Sb1 Ti3 [No. 223], substitutional lead on the antimony site (PbSb), 1 in 8; PBE; substitution energy 1.20 eV
Nb1 Pd1 Si1 [No. 62]; PBE; formation energy -0.69 eV atom⁻¹
Mo2 O12 Re1 W1 [No. 107]; PBE (remark: doubtful: it includes the strain energy of another functional's geometry); ΔE_mix vs. P4mm WMoO6 and P4mm ReMoO6 2.540 meV/atom
SnGeSeTe [Pm]; PBE0@PBE; calculated Eg (direct) 1.567 eV
B1 Ge2 P1 Ru8 [No. 107]; optB86b-vdW; volume 13.7 Å^3/atom
C1 Ge1 Sn2 [No. 156], substitutional antimony on the germanium site (SbGe), 1 in 9; PW91; average DOS within approximately ±0.4 eV of the Fermi level 0.259 states/eV per atom
Al2 As1 Ga1 P2(010) surface [No. 44], 11.8 Å film; HSE06@PBE; electron affinity 3.98 eV
Mg2Si [Fm-3m], Ag substituting for Mg, 1 in 32; r2SCAN; unit-cell parameter a 6.330 Å; avg. dopant–NN distance (4 neighbors) 2.769 Å; volume change per atom -0.394 %
Bi1 S1 Sb1 Te2, substitutional phosphorus on the tellurium site (PTe) (next to 2 Bi and 1 Sb) in a sheet, 25% P; AM05; calculated max. energy gap near EF 0.867 eV; calculated E_LUMO − E_HOMO 0.000 eV
Au1 Hf2, (001)-cut slab, about 12 Å thick, with Zr for the outermost Hf; PBEsol; mean nearest-neighbour (NN) spacing 2.913 Å; geometric thickness (center to center of the outermost atoms) 9.417 Å; first-neighbor distance from a substitutional site to the film's host atoms 2.955 Å
WCrPN [P3m1]; PBE (remark: doubtful); formation energy -0.26 eV atom⁻¹
Ge4SSe2Te [Pm], Sb substituting for Se (site 2 of 2), 25% Sb; rev-vdW-DF2; unit-cell parameter a 4.284 Å; cell parameter along the b axis 3.946 Å; lattice parameter c 11.54 Å; avg. dopant–NN distance (3 neighbors) 2.790 Å; volume change per atom 0.470 %
t-ZrO2(100) surface, 10.8 Å film; PBEsol; calculated bandgap energy 3.42 eV; vs measured: bulk ZrO2 (tetragonal, P42/nmc): band gap = 5.8 eV
zinc-blende GaN [No. 216]; CHGNet 0.3.0 (machine-learned potential); volume 11.7 Å^3/atom; vs measured: GaN (P63mc): volume = 11.52 Å³/atom (diffraction)
Cs2 Se3 [No. 36]; PBE; calculated Eg (direct) 0.852 eV
AlSb [F-43m]; PBE+D3(BJ); volume 29.0 Å^3/atom; vs measured: volume = 28.86 Å³/atom (diffraction)
ordered Sb2Se0.5S2.5, 2D sheet; PBEsol+D3(BJ) (remark: doubtful); ionization potential (IP) 5.70 eV
Li2 O6 Ta1 V1 [No. 146]; r2SCAN (remark: doubtful: it includes the strain energy of another functional's geometry); formation energy -2.66 eV atom⁻¹
AlYO3 [P3m1], (11-20) surface, 8.3 Å film; LDA; ionization potential (IP) 4.54 eV
Al1 Cu1 Se2 [No. 38], substitutional indium on the aluminum site (InAl), 1 in 9; PBE+rVV10L; average DOS within approximately ±0.4 eV of the Fermi level 0.205 states/eV per atom
Co1 Ni1 Pt2(110) surface [No. 47], 6.4 Å film; PBEsol; average DOS within approximately ±0.2 eV of the Fermi level 1.314 states/eV per atom; spin polarization near the Fermi level -63.61 %; largest single-site spin moment (m_max) 2.003 Bohr magnetons
ordered PtS0.25Se1.5Te0.25 [No. 156], substitutional arsenic on the selenium site (AsSe) (site 3 of 6), 1 in 24; GFN1-xTB (tight binding); average DOS within approximately ±0.4 eV of the Fermi level 0.351 states/eV per atom
ordered Zn0.25Cd0.75O [No. 215], substitutional indium on the zinc site (InZn), 1 in 4; MACE-MPA-0 (machine-learned potential); substitution energy -0.48 eV
MgRuSn4 [I4/mcm]; PBEsol; unit-cell parameter a 6.738 Å; lattice parameter c 11.23 Å; vs measured: a = 6.747, c = 11.181 Å (diffraction)